crystal, space group, case, theory, remark, result, experiment
Al7P5As2, R3m, -, PBEsol, -, formation energy -0.53 eV per atom, -
Sc3TaN4, Cmmm, -, PBEsol, -, bulk modulus 249 GPa, -
CsYIn2I4Br2, P1, +1% uniaxial strain along [001], r2SCAN, doubtful: this method may have relaxed the cell to another structure than the given one, static dielectric constant 11.7, -
Hf2ZrAlC4, Pmmm, -, AM05, -, density of states within about 0.2 eV of the Fermi level 0.388 states/eV per atom, -
CuBC4N4, P-43m, biaxially strained by -0.8% in the (001) plane, PBEsol+DMFT, -, largest lasting moment of a d shell in the paramagnet 0.000 μB; largest instantaneous moment of a d shell 0.349 μB, -
Rb2WO2F4, C2/m, at the lattice parameters of K2WO2F4, r2SCAN0+SOC, -, computed smallest direct gap 5.297 eV, -
WRu2Pd, P4/mmm, -, SevenNet-0 (machine-learned potential), -, formation energy -0.08 eV per atom, -
Ni4CuAgAl2, Cmmm, -, HSE06, -, formation energy -0.28 eV per atom, -
YTaB4, P6/mmm, -, PBEsol, -, phonon-limited resistivity at 300 K 7.6 μΩ cm, -
MoCoRh5Pb, Pmmm, at the lattice parameters of MoCoRh5Ga, PET-OMat-S (machine-learned potential), without LO-TO splitting, highest zone-center phonon 271 cm⁻¹, -
cubic KTaO3, -, +2.4% [001] uniaxial strain, PBEsol, -, lowest optical phonon at the zone centre (negative if imaginary) -200.7 cm⁻¹; mean electronic relative permittivity 5.495; long-wavelength refractive index (mean over directions) 2.344; birefringence (extraordinary less ordinary index) 0.020, "unstrained KTaO3 (Pm-3m): electronic permittivity 4.592, refractive index 2.2256 (single crystal, at 633 nm, refractive index at 1539 nm)"
Li2MgCd, Fm-3m, -, PBEsol, -, phonon-limited resistivity at 300 K 8.2 μΩ cm, -
wolframite-type InNbO4, -, -, G0W0+BSE, -, binding energy of the lowest direct exciton 0.769 eV; energy of the lowest bright exciton 4.279 eV; refractive index at 589 nm with excitons 2.260, -
YAgS2, P2/m, -, PET-OMAD-S (machine-learned potential), -, shear modulus (Hill average) 18.36 GPa; Young's modulus (Hill average) 49.85 GPa; Poisson's ratio (Hill average) 0.358; longitudinal speed of sound in a polycrystal 4.138 km/s; transverse speed of sound in a polycrystal 1.948 km/s; elastic Debye temperature 231.6 K, -
ZrTaS4, Cm, -, r2SCAN-L, -, density of states within about 0.2 eV of the Fermi level 0.870 states/eV per atom, -
Na2CdZnP2, P-6m2, -, r2SCAN, -, electron effective mass 0.12 electron masses, -
Ru2Si, Fm-3m, -, LDA, without LO-TO splitting, highest zone-center phonon 412 cm⁻¹, -
TiCo2Ge, Fm-3m, -, r2SCAN, -, lowest optical phonon at the zone centre (negative if imaginary) 219.2 cm⁻¹, -
Zr2Pt2GaSb, I-42d, -, HSE06, -, volume 20.5 Å³ per atom, -
rock-salt InP, Fm-3m, -, RPA@r2SCAN, -, formation energy -0.07 eV per atom, "InP (F-43m): formation enthalpy -75 kJ/mol (298 K, thermochemical tables)"
Hf2Nb2CN, Cmmm, -, optB88-vdW, -, volume 14.9 Å³ per atom, -
ZnSiN2, R-3m, "+2.4% strain along [0001], no Poisson relaxation", HSE06@PBE, -, computed smallest direct gap 4.167 eV, -
LaNiZnGa2, I-4m2, -, MACE-MPA-0 (machine-learned potential), without LO-TO splitting, highest zone-center phonon 192 cm⁻¹, -
SrAl4O7, C2/c, -1% [010] uniaxial strain, HSE06, -, computed smallest direct gap 5.609 eV, "SrAl4O7 (C2/c): optical gap 5.11 eV (powder, doped with 15% Dy3+, combustion synthesis, UV absorption)"
Rh2In3, P-3m1, -, SCAN+rVV10, -, density of states within about 0.2 eV of the Fermi level 0.604 states/eV per atom, -
Ca4PoTe3, Pm-3m, -, LDA, -, formation energy -1.68 eV per atom, -
Sr2Sc2O5, C2/m, at the lattice parameters of Ba2Sc2O5, PBEsol, -, lowest optical phonon at the zone centre (negative if imaginary) 59.91 cm⁻¹; mean electronic relative permittivity 3.901; long-wavelength refractive index (mean over directions) 1.975, -
GaAlN2, P4/nmm, at 8 GPa, HSE06, -, computed band gap 3.64 eV, -
KRbH2F4, I422, -, LDA, -, static dielectric constant 5.9, -
wurtzite GeC, P63mc, -, GFN1-xTB (tight binding), -, energy of mixing from Ge and C in the P63/mmc structure 1044 meV/atom, -
BAl2P2Sb, P3m1, -, WC, -, computed band gap 0.65 eV, -
Mg2Hg4STe5, P3m1, -, PBEsol, -, bulk modulus 41 GPa, -